Simulation summary

ordered Cd0.5Zn0.5S0.5Se0.5 [P-4m2, #115] by N12 → volume per atom 23.5 Å³ per atom
AuCuTiZn [F-43m, #216] by WC → volume per atom 14.6 Å³ per atom
Ag2MgS4Si [I-42m, #121], at 1 GPa by SCAN+rVV10 → volume per atom 20.9 Å³ per atom
ordered In0.25Al0.75P0.5Sb0.5 [Cmm2, #35] by HSE06 → volume per atom 25.8 Å³ per atom
S3SnSr [R-3c, #167] by revTPSS → volume per atom 24.2 Å³ per atom
MgAlIn2 [I-4m2], -1.5% biaxial strain in the (001) plane by PBEsol → volume per atom 21.5 Å³ per atom
CaO3Si [Cmcm, #63] by PET-MAD-S 1.6 (machine-learned potential) → volume per atom 9.4 Å³ per atom [lab value: CaO3Si (P-1): volume 13.23 Å³/atom (diffraction)]
In2Ga2As3P [R3m] by HSE06 → volume per atom 25.4 Å³ per atom